Computed values

Formula; Space group; System; Functional; Result; experimental value
AgHS; Aem2; biaxially strained by +0.75% in the (100) plane; evGW0@PBEsol; computed minimum direct band gap 3.911 eV; -
Ba3OS2; P-3m1; -; DD-RSH-CAM; computed minimum direct band gap 3.866 eV; -
CsAgO2; Pmmm; -; DFT-HSE06; computed minimum direct band gap 2.646 eV; -
Ga3P2As; P3m1; -; QSGW; computed minimum direct band gap 2.575 eV; -
CaMgSe2; R3m; -; DFT-HSE06; "computed minimum direct band gap 3.369 eV; direction-averaged hole mass m_h (harmonic mean) 0.417 m_e"; -
GaB3As3Sb; P3m1; -; B3LYP; computed minimum direct band gap 1.318 eV; -
NaPbCl3; Pm; -; DFT-HSE06; computed minimum direct band gap 4.688 eV; -
InAl3As4; Pmm2; on the lattice of InAl3P4; HISS; computed minimum direct band gap 2.109 eV; -
TiSi3C4; P3m1; +2.4% [0001] uniaxial strain; DFT-PBEsol; computed minimum direct band gap 1.250 eV; -
Ga2Al5P4Sb3; R3m; biaxially strained by +1.5% in the (11-20) plane; DFT-HSE06; "computed minimum direct band gap 0.385 eV; E(ε) − E(0) 5.107 meV per atom; average in-plane stress (σ_xx + σ_yy)/2 (tensile > 0) 2.245 GPa"; -
coesite (silicon dioxide); -; biaxially strained by +1% in the (010) plane; DFT-HSE06; computed minimum direct band gap 7.718 eV; unstrained SiO2 (P42/mnm): optical gap = 8.75 eV (single crystal, 290 K, optical absorption threshold)
Li2LaScTe4; P2/m; -; DFT-HSE06; computed minimum direct band gap 1.546 eV; -
wurtzite ZnS; P63mc; +1.2% uniaxial strain along [11-20]; DFT-HSE06; computed minimum direct band gap 3.261 eV; unstrained ZnS (2H, P63mc): band gap = 3.91 eV (2 K, gap at Gamma)
CsLi2P; R-3m; -; DFT-HSE06; computed minimum direct band gap 1.383 eV; -
Hf3Pt2SSe9; P3m1; -; DFT-HSE06; computed minimum direct band gap 1.647 eV; -
SiSn; P-6m2; under an applied pressure of 1.5 GPa; DFT-HSE06; computed minimum direct band gap 0.747 eV; -